PBEsol gives MnB$_{4}$ (Pnnm) an atomic volume of 7.1 Å³ per atom. When MnB4 (C2/m) is measured, the volume is 7.33 Å³/atom (diffraction).